body-centered cubic K by PBE => cell volume per atom 72.0 Å³ per atom [measured: volume = 72.23 Å³/atom (78 K, diffraction)]
ordered In$_{0.5}$Al$_{0.375}$Ga$_{0.125}$Sb in I$\bar{4}$m2 by PET-MAD-S 1.6+D3(BJ) (machine-learned potential) => cell volume per atom 31.5 Å³ per atom
CuAg2TaSe4 in P-42m by PBEsol => cell volume per atom 26.0 Å³ per atom
wurtzite AlSb in P63mc by PBE => cell volume per atom 30.0 Å³ per atom [measured: AlSb (F-43m): volume = 28.86 Å³/atom (diffraction)]
Tl3AsSeS2 in Cm by PET-OMat-S (machine-learned potential) => cell volume per atom 30.0 Å³ per atom
ZnAgZr4 in Cmmm by PBE => cell volume per atom 21.1 Å³ per atom
chalcopyrite MgSiN2 in I-42d by LDA => cell volume per atom 10.4 Å³ per atom
Al$_2$InGa$_3$As$_6$ in P31m by PET-OMAD-S+D3(BJ) (machine-learned potential) => cell volume per atom 22.9 Å³ per atom